Computed values

Task: estimate the PBEsol result for L10 GaTi (+1.2% (001) biaxial strain).
Answer: calculated bandgap 0.0 eV

Task: estimate the MACE-MPA-0 (machine-learned potential) result for Cu3S4Zn (#156).
Answer: G_VRH 22.66 GPa, polycrystalline Young's modulus (Hill) 61.61 GPa, second-order elastic constant C11 107.5 GPa, second-order elastic constant C12 63.06 GPa, second-order elastic constant C13 48.50 GPa and second-order elastic constant C33 121.2 GPa

Task: estimate the PW91 result for AlCoMo2 (#216).
Answer: calculated bandgap 0.0 eV

Task: estimate the r2SCAN result for ordered In0.2Ga0.8As0.2Sb0.8 (#160) (remark: doubtful).
Answer: mean density of states in a window of roughly ±0.2 eV centred on EF 0.033 states/eV per atom

Task: estimate the PBEsol result for ordered Ga0.5Al0.5N (#8) (+0.5% [010] uniaxial strain).
Answer: distance from gallium to the furthest atom in its first coordination sphere 1.963 Å and strain averaged over the two transverse directions -0.124 %

Q: What does HSE06@PBE give for ordered Sn0.125Si0.875C (#156) (-0.8% (0001) biaxial strain)?
A: The calculated bandgap is 1.6 eV.

Q: What does PBE+D3(BJ) give for trigonal selenium (#154)?
A: The atomic volume is 24 Å³/atom.
As measured, Se (P3221) has a volume of 27.26 Å³/atom (diffraction).

Task: estimate the r2SCAN result for a 2D form of S2Se4V3.
Answer: mean density of states in a window of roughly ±0.2 eV centred on EF 0.359 states/eV per atom, near-EF spin polarization -13.57 % and largest local spin magnetic moment μ_spin 0.932 μB

Task: estimate the HSE06@PBE result for AuBr6Cs2In (#31).
Answer: calculated bandgap 1.5 eV

Q: What does PBEsol give for hexagonal tungsten disilicide?
A: The atomic volume is 13 Å³/atom.
As measured, WSi2 (I4/mmm) has a volume of 13.48 Å³/atom (diffraction).

Q: What does LDA give for AlB2-type titanium diboride (#191)?
A: The mean density of states in a window of roughly ±0.2 eV centred on EF is 0.129 states/eV per atom.

Task: estimate the PBEsol result for MnZnTe2 (R-3m) (+2.4% uniaxial strain along [0001], other dimensions held).
Answer: average nearest-neighbor distance 2.802 Å, minimum distance from Mn to its nearest neighbors 2.769 Å and distance from manganese to the furthest atom in its first coordination sphere 2.769 Å

Q: What does PBEsol give for ordered Hf0.5Zr0.5O2 (#7) (+0.5% (001) biaxial strain)?
A: The distance from oxygen to the furthest atom in its first coordination sphere is 2.251 Å and the perpendicular strain ε⊥ along the (001) normal is -0.351 %.

Task: estimate the r2SCAN result for BiLiO12V4 (#2) (at 2.5 gigapascals).
Answer: calculated minimum vertical band gap 1.678 eV

Q: What does RPBE give for ordered Si0.5Ge0.5O2 (#4)?
A: The calculated minimum vertical band gap is 4.414 eV.

Q: What does PBE+D3(BJ) give for Bi2Se3 (Pnma)?
A: The distance from selenium to the furthest atom in its first coordination sphere is 3.113 Å.